{"compound": "Ta4AlC3 MAX phase", "method": "vdW-DF2", "G_iso [GPa]": 132, "polycrystalline Young's modulus E [GPa]": 327, "polycrystalline Poisson's ratio ν": 0.241, "elastic stiffness constant C11 [GPa]": 385, "elastic stiffness constant C12 [GPa]": 132, "elastic stiffness constant C13 [GPa]": 133, "observed": "shear modulus = 132 GPa, Young's modulus = 324 GPa, Poisson's ratio = 0.23 (β)"}
{"compound": "B2 TmZn", "method": "r2SCAN+D4", "G_iso [GPa]": 42.2, "polycrystalline Young's modulus E [GPa]": 106, "polycrystalline Poisson's ratio ν": 0.260, "elastic stiffness constant C11 [GPa]": 109, "elastic stiffness constant C12 [GPa]": 56.3, "elastic stiffness constant C13 [GPa]": 56.3, "observed": "shear modulus = 38.1 GPa (single crystal, 300 K, Hill average of measured single-crystal elastic constants), Young's modulus = 97 GPa (single crystal, 300 K, Hill average of measured single-crystal elastic constants), Poisson's ratio = 0.27 (single crystal, 300 K, Hill average of measured single-crystal elastic constants), C11 = 103.03 GPa (300 K), C12 = 55.23 GPa (300 K)"}